First-principles data

At the r2SCAN meta-GGA level, tetragonal Sn₂MgLa [No. 121] shows a formation energy of -0.63 eV/atom.
According to HSE06+D3, CdAlAsSe [Pca21] (anion: Se) has an energy of hydrolysis to H2Se of -0.52 eV per H₂O.
According to r²SCAN+rVV10, trigonal Cs₃As₂Br₉ [No. 164] has a shear modulus of 10 GPa and a Young's modulus of 26 GPa.
At the r²SCAN+rVV10 level, Ga7AlSb8 [F-43m] shows a bulk modulus of 56 GPa.
According to DD-r²SCANH with spin-orbit coupling, tetragonal GaBe₂CuTe₄ [No. 82] has an excess of the least direct gap over the band gap by DD-r2SCANH of 0.24 eV.
In experiments on WSnO4 (Pnna), the bulk modulus is 73.6 GPa (synchrotron powder XRD in a diamond-anvil cell). At the r²SCAN+rVV10 level, orthorhombic WSnO₄ shows a bulk modulus of 89 GPa.
At the r²SCAN+rVV10 level, hexagonal AlHf₃ [No. 194] shows a formation energy of -0.24 eV/atom.
According to r²SCAN+rVV10, monoclinic Sn₂Tl₂S₅ [No. 15] has a formation energy of -0.51 eV/atom.
At the r2SCAN meta-GGA level, a (001)-oriented tetragonal MnCeSi surface [No. 129] shows an adsorption energy of whole NH3 in r2SCAN of -0.76 eV.
At the r2SCAN meta-GGA level, a (101̄0)-oriented hexagonal Zn₃YP₃ surface [No. 194] shows an ionization potential of 4.50 eV.
According to r²SCAN+rVV10, Se at an interstitial site (Seᵢ) in tetragonal Cu₂AgSbTe₄ [No. 121] (remark: with the framework broken) has a binding energy of one added Se atom of -1.17 eV.
According to r2SCAN meta-GGA, Sr4Zr4O11 [Pm] has a bulk modulus of 139 GPa.
At the r2SCAN meta-GGA level, tetragonal In₄RhMg [No. 140] shows a shear modulus of 20 GPa and a Young's modulus of 55 GPa.
According to r2SCAN meta-GGA, PrIr2Ga2 [P4/nmm] has a formation energy of -0.80 eV/atom.
According to r2SCAN meta-GGA, orthorhombic RuSc₃Si₃ [No. 62] has a magnetic moment of 0.00 μB/atom.
At the r2SCAN meta-GGA level, a (101̄2)-oriented hexagonal PdLaAs surface [No. 194] shows a work function of 3.30 eV.